In the lab, LiGaO2 (orthorhombic, Pna21) shows a band gap of 5.6 eV. LiGaO$_2$ (lithium gallate) (P3m1) was studied in GW (G0W0 from PBE), where its calculated energy gap equals 2.49 eV.
Al$_4$PAs$_2$Sb (Pm) (-2.25% biaxial strain in the (010) plane) was studied in HSE06@PBE, where its calculated energy gap equals 1.43 eV.
Within DFT-r2SCAN, In$_2$Sc$_5$N$_7$ (C2/m) (C2/m order with 38% unlike pairs) is found to have a calculated energy gap of 1.26 eV.
In experiments on Co2Si (Pnma), the band gap is 0 eV (metallic, no gap). Within DFT (LDA), Co$_2$Si (dicobalt silicide) (P6$_3$/mmc) is found to have a calculated energy gap of 0.00 eV.
Within GW (G0W0 from PBE), SrAl2ZrO6 (R32) is found to have a calculated energy gap of 5.32 eV.
Within GLLB-SC, BeZnS2 (P3m1) (+1.5% biaxial strain in the (0001) plane) is found to have a calculated energy gap of 4.85 eV.
Al$_2$Zr$_4$CN (P$\bar{3}$1m) was studied in DFT-r2SCAN, where its calculated energy gap equals 0.00 eV.
As measured, TaNO (C2/m) has an optical gap of 2.15 eV (roughly, at an unstated temperature). Within GLLB-SC, TaNO (C2/m) is found to have a calculated energy gap of 4.05 eV.